Within DFT (r2SCAN), NbSiP (P4/nmm, no. 129) is found to have a V/N of 15.2 Å³/atom.
When Na3N (Pm-3m) is measured, the volume is 26.37 Å³/atom (293 K, diffraction). Within DFT (r2SCAN), anti-ReO3-type trisodium nitride is found to have a V/N of 26.1 Å³/atom.
Ti₄AgAl₃ (Pmmm, no. 47) was studied in TPSS, where its V/N equals 16.1 Å³/atom.
Within DFT-PBEsol, Ba₃Ca₄O₇ (Immm, no. 71) is found to have a V/N of 16.8 Å³/atom.
TaNb₂W₃ (P4/mmm, no. 123) was studied in hybrid DFT (HSE06), where its V/N equals 16.7 Å³/atom.
Within DFT (LDA), Sc₃Se₂S (Immm, no. 71) (+1% uniaxial deformation along [001]) is found to have a V/N of 18.6 Å³/atom.
1T-zirconium(IV) telluride was studied in r2SCAN+D3(BJ), where its V/N equals 30.8 Å³/atom.
Within PET-MAD-S 1.6 (machine-learned potential), NaBiTe₂ (R3m, no. 160) is found to have a V/N of 33.7 Å³/atom.
Within r2SCAN+D4, ordered ZnSe₀.₂₅Te₀.₇₅ (Pmm2, no. 25) is found to have a V/N of 26.7 Å³/atom.
Within hybrid DFT (HSE06), Hf₃Ni₂Cu (P4/mmm, no. 123) is found to have a V/N of 16.3 Å³/atom.
YCoGa₂ (Cmcm, no. 63) was studied in DFT-PBEsol, where its V/N equals 16.7 Å³/atom.
C11b FeAl₂ was studied in DFT (r2SCAN), where its V/N equals 12.4 Å³/atom.
Pt₂RhCu₃ (P4/mmm, no. 123) was studied in MACE-MPA-0 (machine-learned potential), where its V/N equals 13.7 Å³/atom.
As measured, GaP (F-43m) has a volume of 20.24 Å³/atom (diffraction). wurtzite gallium monophosphide (P6₃mc, no. 186) was studied in PBEsol+D3, where its V/N equals 20.3 Å³/atom.
In experiments on unstrained TaNi3 (I4/mmm), the volume is 12.26 Å³/atom (diffraction). D022 TaNi₃ (I4/mmm, no. 139) (biaxially strained by -2.4% in the (001) plane) was studied in PET-OMat-S (machine-learned potential), where its V/N equals 12.0 Å³/atom.
Within EAM (force field), TaPtAl (Imma, no. 74) is found to have a V/N of 16.7 Å³/atom.